Q: What does LDA give for In3GaO6 in R-3, #148 (R-3 order with 12% unlike pairs) (remark: doubtful: it includes the strain energy of another functional's geometry)?
A: The total energy with respect to the R3-ordered phase is 7.631 meV atom⁻¹.

Q: What does PBEsol give for CdZnSe2 in R3m, #160?
A: The calculated Eg (direct) is 0.631 eV.
When CdZnSe2 (alloy, F-43m) is measured, the band gap is 2.1 eV (experimental value quoted from Adachi's 2009 compilation).

Task: estimate the PBEsol result for CaTiO3 in P4mm (remark: doubtful: it relaxed to a cell whose proportions differ from the given one's by over 8%).
Answer: volume 12 A^3/atom
Measurements on CaTiO3 (Pnma) find a volume of 11.17 Å³/atom (298 K, diffraction).

Q: What does r2SCAN give for cesium manganese iodide (CsMnI3) in P6_3/mmc, #194 (-1.2% biaxial strain in the (0001) plane)?
A: The volume is 40 A^3/atom.
In experiments on unstrained CsMnI3 (P63/mmc), the volume is 40.42 Å³/atom (diffraction).